{"compound": "MoWS₂Te₂", "system": "free-standing 2D crystal, +3% biaxial strain in its plane", "method": "HSE06@PBE", "electron affinity [eV]": 3.94}
{"compound": "Al2TaPO8", "space_group": "P2", "method": "r2SCAN meta-GGA", "energy of formation [eV/atom]": -2.86}
{"compound": "Hg₂Pb₂SeTe₃", "space_group": "Cm", "system": "+2.4% uniaxial strain along [010], other dimensions held", "method": "HSE06@PBE", "theoretical band gap [eV]": 1.05}
{"compound": "La3Cr5SnO14", "space_group": "P321", "method": "r2SCAN meta-GGA", "net moment [μB/atom]": 0.65}
{"compound": "Ti₂Se₃Te", "space_group": "P3m1", "system": "-0.5% biaxial strain in the (0001) plane", "method": "DFT-LDA", "theoretical band gap [eV]": 0.00}
{"compound": "Pb₅Mg₃S₇Se", "space_group": "R3m", "system": "+1.6% biaxial strain in the (0001) plane", "method": "DFT (PBEsol)", "energy relative to the unstrained cell [meV/atom]": 3.332, "mean in-plane stress, positive in tension [GPa]": 1.465}
{"compound": "Ta₄ZrC₅", "space_group": "C2/m", "method": "DFT (PBE)", "density of states within about 0.2 eV of the Fermi level [states/eV per atom]": 0.287}
{"compound": "Ti₃Mg₂O₈", "space_group": "P6₃mc", "system": "+1.5% uniaxial strain along [0001]", "method": "DFT (PBEsol)", "theoretical band gap [eV]": 2.76}
{"compound": "TiHfS₄", "space_group": "P3̄m1", "system": "+2% biaxial strain in the (0001) plane", "method": "rev-vdW-DF2", "volume [Å³/atom]": 21.1}
{"compound": "MoSiC₂", "space_group": "R3m", "method": "r2SCAN meta-GGA", "volume [Å³/atom]": 11.6}
{"compound": "AlGaP₂", "space_group": "Pmc2₁", "method": "DFT (PBE)", "remark": "doubtful", "mean electron mass [m_e]": 0.32}
{"compound": "Ir₃EuGe₇", "space_group": "R3̄c", "method": "PBE+U", "largest spin moment on one atom [μB]": 6.670}
{"compound": "Be₃Cd₃SSe₅", "space_group": "P3m1", "system": "-4.5% biaxial strain in the (0001) plane", "method": "DFT (PBE)", "volume [Å³/atom]": 21.1}
{"compound": "double perovskite AgKCs₂F₆", "method": "r2SCAN meta-GGA", "lattice constant a [Å]": 9.206, "density [g/cm³]": 4.485, "mean distance to the nearest neighbour [Å]": 2.365, "lab value": "a = 9.175 Å (diffraction)"}
{"compound": "CrB-type YGe", "space_group": "Cmcm", "method": "DFT-LDA", "remark": "without LO-TO splitting", "top optical phonon [cm-1]": 216}
{"compound": "β-tin(II) selenide", "system": "+1% biaxial strain in the (010) plane", "method": "B3LYP", "theoretical band gap [eV]": 1.31, "lab value": "unstrained SnSe (Pnma): band gap = 0.9 eV (approximate)"}
{"compound": "WCoSi4", "space_group": "P4/mmm", "method": "SevenNet-l3i5 (machine-learned potential)", "bulk modulus [GPa]": 189}
{"compound": "MgCd2S3", "space_group": "Imm2", "system": "on the lattice of MgCd2Se3", "method": "SCAN", "theoretical smallest direct gap [eV]": 1.801}
{"compound": "B1 silicon carbide", "system": "+2.4% uniaxial strain along [111]", "method": "PET-OMat-S (machine-learned potential)", "lowest optical phonon at the zone centre (negative if imaginary) [cm⁻¹]": 347.2}
{"compound": "ScGaO₃", "space_group": "R3̄", "system": "+1.5% uniaxial strain along [11-20], other dimensions held", "method": "DFT (PBEsol)", "energy relative to the unstrained cell [meV/atom]": 2.251, "uniaxial stress, positive in tension [GPa]": 4.953}
{"compound": "Zr₃La₄O₁₂", "space_group": "R3̄", "system": "+1.6% biaxial strain in the (10-10) plane", "method": "PBE0@PBE", "theoretical smallest direct gap [eV]": 6.693}
{"compound": "monoclinic Cr3Se4", "space_group": "C2/m", "system": "-2% uniaxial strain along [010]", "method": "DFT-LDA", "density of states within about 0.2 eV of the Fermi level [states/eV per atom]": 0.419, "spin polarisation near the Fermi level [%]": 13.53, "largest spin moment on one atom [μB]": 3.325, "energy relative to the unstrained cell [meV/atom]": 2.517, "uniaxial stress, positive in tension [GPa]": -2.247, "lab value": "unstrained Cr3Se4 (C2/m): ordered moment = 4 μB (for Cr, 4.2 K, Cr I site)"}
{"compound": "V₄CN₃", "space_group": "Pm3̄m", "system": "-3.6% uniaxial strain along [001]", "method": "GFN1-xTB (tight binding)", "energy relative to the unstrained cell [meV/atom]": 8.846, "uniaxial stress, positive in tension [GPa]": -10.84}
{"compound": "Ge₅SnSiC₅", "space_group": "Pm", "system": "+0.5% uniaxial strain along [010]", "method": "r2SCAN meta-GGA", "density of states within about 0.4 eV of the Fermi level [states/eV per atom]": 0.122}